{"compound": "NiAlGe", "space_group": "#216", "method": "r2SCAN", "lattice constant a [Å]": 5.590, "density [g/cm³]": 6.019, "mean distance to the nearest neighbour [Å]": 2.421}
{"compound": "M-type lutetium orthotantalate", "space_group": "#15", "system": "under biaxial strain of -0.8% in the (001) plane", "method": "r2SCAN", "lattice constant a [Å]": 6.862, "lattice constant b [Å]": 10.74, "lattice constant c [Å]": 5.025, "density [g/cm³]": 9.911, "mean distance to the nearest neighbour [Å]": 1.953, "shortest distance from O to its first shell of neighbours [Å]": 1.860, "experiment": "unstrained LuTaO4 (phase not stated): density 9.75 g/cm³"}
{"compound": "AlPS3Se", "space_group": "#1", "system": "under biaxial strain of +1.6% in the (001) plane", "method": "r2SCAN", "lattice constant a [Å]": 5.731, "lattice constant b [Å]": 5.838, "lattice constant c [Å]": 5.899, "density [g/cm³]": 2.668, "mean distance to the nearest neighbour [Å]": 2.120, "shortest distance from Al to its first shell of neighbours [Å]": 2.277}
{"compound": "ZnWO4", "space_group": "P2/c", "system": "-2% uniaxial strain along [010]", "method": "HSE06", "lattice constant a [Å]": 4.724, "lattice constant b [Å]": 5.635, "lattice constant c [Å]": 4.936, "density [g/cm³]": 7.916, "mean distance to the nearest neighbour [Å]": 1.862, "shortest distance from O to its first shell of neighbours [Å]": 1.778, "experiment": "ZnWO4 (P2/c): a = 4.693, b = 5.721, c = 4.928 Å (diffraction, on the paper's own axes); unstrained ZnWO4 (P2/c): density 7.8 g/cm³ (experimental density)"}
{"compound": "Na3In3SeS5", "space_group": "#157", "system": "at 2 GPa", "method": "HSE06", "lattice constant a [Å]": 6.556, "lattice constant c [Å]": 6.731, "density [g/cm³]": 4.326, "mean distance to the nearest neighbour [Å]": 2.673, "shortest distance from Na to its first shell of neighbours [Å]": 2.825, "longest distance from Na to its first shell of neighbours [Å]": 2.913}
{"compound": "Ti3CoIr2Al6", "space_group": "#65", "system": "at 15 GPa", "method": "r2SCAN", "lattice constant a [Å]": 3.986, "lattice constant b [Å]": 11.95, "lattice constant c [Å]": 6.729, "density [g/cm³]": 7.761, "mean distance to the nearest neighbour [Å]": 2.524, "shortest distance from Ir to its first shell of neighbours [Å]": 2.465}
{"compound": "InAl2N3", "space_group": "#164", "system": "at 3 GPa", "method": "r2SCAN", "lattice constant a [Å]": 2.989, "lattice constant c [Å]": 7.426, "density [g/cm³]": 6.094, "mean distance to the nearest neighbour [Å]": 2.087, "shortest distance from N to its first shell of neighbours [Å]": 2.047, "longest distance from N to its first shell of neighbours [Å]": 2.259}
{"compound": "Rb4BeP2", "space_group": "#166", "method": "r2SCAN", "lattice constant a [Å]": 5.824, "lattice constant c [Å]": 25.91, "density [g/cm³]": 2.703, "mean distance to the nearest neighbour [Å]": 2.827, "mean distance from Rb to its 4 nearest neighbours [Å]": 3.522}